With SevenNet-l3i5 (machine-learned potential), we obtain for hexagonal CuS [#186] a volume of 17.6 Å³ per atom. As measured, CuS (P63/mmc) has a volume of 16.96 Å³/atom (295 K, diffraction). With PET-OMAD-S (machine-learned potential), we obtain for tetragonal YInAl2As4 [#123] an energy of formation of -0.40 eV per atom. With r2SCAN+D3(BJ), we obtain for monoclinic Pt4SSe4Te3 [#6] a lattice constant a of 6.627 Å, a lattice constant b of 3.843 Å, a lattice constant c of 10.32 Å, a density of 9.544 g/cm³, a mean distance to the nearest neighbour of 2.541 Å and a β of the conventional cell of 90.20 °. With MACE-MPA-0 (machine-learned potential), we obtain for calcite-type ZnCO3 a volume of 9.9 Å³ per atom. Experimentally, ZnCO3 (R-3c) has a volume of 9.39 Å³/atom (diffraction). Calculations on AlB2-type TaB2 [#191] with CHGNet 0.3.0 (machine-learned potential) yield a lowest optical phonon at the zone centre (negative if imaginary) of -107.6 cm⁻¹. Calculations on tetragonal MgAl2TiO6 [#123] with rigid-ion Morse (force field) yield a volume of 9.8 Å³ per atom. With EAM (force field), we obtain for rhombohedral PtCu2Co2 [#160] a volume of 12.1 Å³ per atom. Calculations on defect chalcopyrite CdGa2Se4 [I-4] (+1.5% biaxial strain in the (001) plane) with LDA yield a hole mass (harmonic mean over directions) of 0.256 m_e, an energy relative to the unstrained cell of 1.547 meV/atom and a mean in-plane stress, positive in tension of 0.657 GPa.